Simulation summary

## GaSe, sheet
LAK results
electron affinity: 3.28 eV

## FeB-type HfSi (Pnma)
DFT-r2SCAN results
density: 10.16 g/cm³
mean distance to the nearest neighbour: 2.576 Å
lattice constant a: 6.860 Å
lattice constant b: 3.771 Å
lattice constant c: 5.222 Å
mean distance from Hf to its 7 nearest neighbours: 2.744 Å
experimental value: density = 10.27 g/cm³ (FeB type), a = 6.889, b = 3.772, c = 5.223 Å (diffraction, on the paper's own axes)

## MoSeTe, sheet, two monolayers stacked with a 180° twist, tellurium above selenium
HSE06@PBE results
remark: doubtful
ionization potential: 5.60 eV

## monoclinic MgZnCd2O4 (Pm, No. 6), superlattice with a 2 + 2 repeat
DFT-PBE results
density: 5.417 g/cm³
mean distance to the nearest neighbour: 2.053 Å
lattice constant a: 6.067 Å
lattice constant b: 3.458 Å
lattice constant c: 11.06 Å
β of the conventional cell: 91.12 °